Computed values

Task: estimate the GFN1-xTB (tight binding) result for Ga3AlAs4 (P-4m2).
Answer: volume 23.4 Å3/atom

Task: estimate the PET-OMAD-S (machine-learned potential) result for beta-cristobalite SiO2 (I-42d).
Answer: volume 15.2 Å3/atom
As measured, SiO2 (P3221) has a volume of 12.57 Å³/atom (diffraction).